ordered Te4I0.5Br0.5 [P1] by optB86b-vdW -> energy of formation -0.03 eV per atom
Cu3MgBr5 [Cm] by r²SCAN+rVV10 -> density 4.58 g/cm³, cohesive energy 3.10 eV/atom
La3AlCl3 [Pm-3m], ISPIN = 1 by r2SCAN -> density 4.20 g/cm³, cohesive energy 4.52 eV/atom, states at Fermi level 0.227 per eV per atom
Cs2LiOsO6 [Fmm2] by r2SCAN -> energy of formation -1.40 eV per atom
MgGa2Te4 [P2_1] by r²SCAN+rVV10 -> volume 32.3 Å³ per atom
wurtzite InP [P6_3mc] by r²SCAN+rVV10 -> bulk modulus 70 GPa [experiment: InP (zincblende, F-43m): bulk modulus = 71.1 GPa (single crystal, 300 K, from measured elastic constants, ultrasonic wave velocities)]
Ru2Sb [Fm-3m] by r²SCAN+rVV10 -> density 9.89 g/cm³, energy above competing phases 565 meV/atom, cohesive energy 4.95 eV/atom, states at Fermi level 1.07 per eV per atom
In2AlAs3 [I-4m2] by HSE06 -> computed band gap 1.13 eV
ordered HgTe0.5Se0.5 [R3m] by r²SCAN+rVV10 -> net moment 0.00 μB per atom
YPaSe4 [P2/c] by r²SCAN+rVV10 -> volume 30.2 Å³ per atom
Ag2BaO2 [I4_1/amd] by HSE06 -> computed band gap 3.09 eV
BaMgSi(0 0 1) surface [P4/nmm] by PBE -> surface energy 0.25 J/m²
Fe2Ga9 [I4/mmm], transition: Néel by PBE force theorem -> Curie-Weiss temperature by the force theorem 109 K
K2BaBr6 [P4/mmm] by r2SCAN -> net moment 0.00 μB per atom
HoSBr [Pmmn] by r²SCAN+rVV10 (remark: 4f moments left out) -> net moment 0.00 μB per atom
TlPt2S3 [R-3m] by r²SCAN+rVV10 -> computed band gap 1.24 eV
ScFe4Al8 [I4/mmm] by r2SCAN -> largest atomic moment 1.92 μB, magnetisation 0.42 T, size of the spin polarisation at Fermi level 44 %, lead of parallel spins over the best other order 10 meV per magnetic atom [experiment: ordered moment = 1.23 μB (single crystal, for Fe, 8 K, single-crystal neutron diffraction)]
GdCu5In [Pnma] by r2SCAN (remark: the magnetic order is undecided) -> largest atomic moment 7.07 μB, magnetisation 0.00 T, size of the spin polarisation at Fermi level 0.0 %, lead of parallel spins over the best other order -1 meV per magnetic atom
NaInF4 [P1] by r2SCAN -> net moment 0.00 μB per atom
CeNiC2 [Cc], ISPIN = 1 by r2SCAN -> bulk modulus 162 GPa
Ag3F8 [P-1] by r2SCAN -> volume 15.3 Å³ per atom [experiment: Ag3F8 (P21/c): volume = 13.71 Å³/atom (diffraction)]
ordered Cs1.5Li1.5As [P-62m] by r2SCAN -> net moment 0.00 μB per atom
Ba2TiTeO6 [P4mm] by HSE06 -> computed least direct gap 3.30 eV, density 6.11 g/cm³, energy above competing phases 109 meV/atom
ordered Hf0.5Zr0.5I2 [Pmn2_1] by r²SCAN+rVV10 -> density 6.76 g/cm³, energy above competing phases 21 meV/atom, cohesive energy 4.03 eV/atom